Computed values

We ran LDA on orthorhombic Hf₂ZrN (Immm, #71) and found that its density of states within about 0.2 eV of the Fermi energy is 0.717 states/eV per atom and its average v_F is 3.136 10⁵ m/s.

When tetragonal ScZr₂ZnN (P4/mmm, #123) is calculated with SG4, the lowest zone-center optical phonon frequency (negative if imaginary) is 133.6 1/cm.

We ran GGA-PBEsol on Pb5STe4 (R3m) (remark: doubtful: the gap is so narrow that the bands may be inverted) and found that its electron band mass is 0.35 m0.

We ran OFR2 on tetragonal Sr₂Cu₂ZnO₂S₂ (I4/mmm, #139) and found that its volume per atom is 15.5 Å3/atom.

When rhombohedral SnSi₄C₅ (R3m, #160) is calculated with TASK, the calculated E_g^dir is 2.747 eV.

We ran PET-OMAD-S (machine-learned potential) on trigonal TaW₂N₃ (P31m, #157) and found that its enthalpy of formation is -0.43 eV atom⁻¹.

We ran r²SCAN on orthorhombic BeCd₂Zn₂S₅ (Imm2, #44) (remark: without LO-TO splitting) and found that its highest Γ-point phonon frequency is 537 1/cm.

When Ca3Zn2Ga (P4/mmm) (+1% biaxial strain in the (100) plane) is calculated with r²SCAN+SOC, the volume per atom is 24.6 Å3/atom.

When orthorhombic FeCoNiZnN (Pmmm, #47) is calculated with GGA-PBEsol, the calculated electronic band gap is 0.00 eV.

When tetragonal Na₂SbO₃F (I4mm, #107) is calculated with GGA-PBEsol, the Debye temperature (elastic) is 451.2 K.

When rhombohedral La₂CoSn (R3m, #160) (-0.8% biaxial strain parallel to (112̄0)) is calculated with r²SCAN, the lowest zone-center optical phonon frequency (negative if imaginary) is 80.24 1/cm.

When tetragonal Ca₃AlN₃ (P4/mmm, #123) is calculated with r²SCAN (remark: without LO-TO splitting), the highest Γ-point phonon frequency is 982 1/cm.

When WRuCu2 (I4/mmm) is calculated with HSE (remark: doubtful: it includes the strain energy of another functional's geometry), the enthalpy of formation is 0.29 eV atom⁻¹.

We ran GGA-PBEsol on Lu3CoNi2 (P4/mmm) and found that its volume per atom is 16.9 Å3/atom.

We ran r²SCAN on Ga2O3 (Pnma) (remark: doubtful: the cells may differ in a second way, such as a distortion that only some of them made, so their differences needn't come from the stated change) and found that its volume per atom is 11.6 Å3/atom. In experiments on Ga2O3 (C2/m), the volume is 10.44 Å³/atom (273 K, diffraction).

When TiNbSe4 (P2/m) (+2% biaxial strain in the (001) plane) is calculated with optB88-vdW, the lowest zone-center optical phonon frequency (negative if imaginary) is 88.66 1/cm.

We ran PBEsol+DMFT on hexagonal Ti₂AlN (P6₃/mmc, #194) (+1.12% [0001]/[112̄0] shear strain) and found that its largest local d moment surviving at long times in the paramagnet is 0.075 μB, its maximum equal-time d-shell moment is 1.553 μB and its quasiparticle mass enhancement factor m*/m_b is 1.164.

We ran GGA-PBEsol on tetragonal SrRhNiGa₂ (I4̄m2, #119) and found that its lowest zone-center optical phonon frequency (negative if imaginary) is 107.5 1/cm, its phonon-induced electrical resistivity parallel to the basal plane at 300 K is 25.56 micro-ohm cm, its ρ_c (phonon-limited, 300 K) is 12.29 micro-ohm cm, its total EPC strength λ is 0.378 and its electronic mean free path at T = 300 K is 10.05 nm.

When rhombohedral RbOsF₆ (R3̄m, #166) is calculated with r²SCAN+D3(BJ), the electron band mass is 5.22 m0.

When monoclinic In₃Ga₂P₂Sb₃ (C2, #5) (+0.8% biaxial strain parallel to (010)) is calculated with LDA, the calculated electronic band gap is 0.00 eV.

When ScInAuAl (Pmmm) is calculated with r²SCAN, the volume per atom is 18.9 Å3/atom.

When hexagonal SrPdNi₄ (P6̄m2, #187) is calculated with PET-OMat-S (machine-learned potential), the elastic stiffness c44 is 57.86 GPa, the Poisson's ratio (Hill) is 0.295, the isotropic aggregate V_P is 4.801 km/s, the isotropic aggregate V_S is 2.587 km/s and the Debye temperature (elastic) is 345.4 K.

We ran GGA-PBEsol on orthorhombic IrAsTe (Pmn2₁, #31) and found that its G_H is 82.33 GPa, its Young's modulus (Voigt–Reuss–Hill average) is 208.4 GPa, its Poisson's ratio (Hill) is 0.266, its isotropic aggregate V_P is 4.903 km/s, its isotropic aggregate V_S is 2.769 km/s and its Debye temperature (elastic) is 335.9 K.

We ran GGA-PBEsol on tetragonal RbK₂AgO₂ (I4/mmm, #139) and found that its m_h* (harmonic average over directions) is 2.200 m0, its G_H is 11.89 GPa, its Young's modulus (Voigt–Reuss–Hill average) is 31.78 GPa, its elastic stiffness c11 is 57.55 GPa and its elastic stiffness c12 is 11.70 GPa.

When tetragonal LiInSe₂ (I4̄2d, #122) (with the lattice vectors of LiGaSe₂) is calculated with r²SCAN+D4, the static dielectric constant κ is 8.1. Experiment gives unstrained LiInSe2 (orthorhombic, Pna21) a static permittivity of 8.5.

When tetragonal ZnY₂ScN (P4/mmm, #123) is calculated with r²SCAN, the volume per atom is 20.1 Å3/atom.

When CdI2-type GeI₂ is calculated with r²SCAN+rVV10, the lowest zone-center optical phonon frequency (negative if imaginary) is 62.05 1/cm.

When trigonal ZrSnSe₃Te (P3m1, #156) is calculated with r²SCAN+rVV10, the ρ_calc is 5.772 g/cm3, the ⟨d_NN⟩ is 2.747 angstrom, the cell parameter a is 3.867 angstrom, the length of lattice vector c is 12.76 angstrom and the average distance from the Sn site to its 6 nearest neighbors is 2.812 angstrom.

We ran GGA-PBEsol on YScAs2 (R-3m) and found that its elastic stiffness c33 is 141.2 GPa, its elastic stiffness c44 is 72.12 GPa, its Poisson's ratio (Hill) is 0.238, its isotropic aggregate V_P is 5.466 km/s, its isotropic aggregate V_S is 3.204 km/s and its Debye temperature (elastic) is 378.8 K.

We ran r²SCAN+rVV10 on hexagonal BaPdO₃ (P6₃/mmc, #194) and found that its electron band mass is 1.02 m0.

When tetragonal BaCu₂Te₂ (I4/mmm, #139) is calculated with PET-OMat-S+D3(BJ) (machine-learned potential), the volume per atom is 24.7 Å3/atom.

When Sr2TeBr2 (R-3m) is calculated with rVV10 (remark: without LO-TO splitting), the highest Γ-point phonon frequency is 156 1/cm.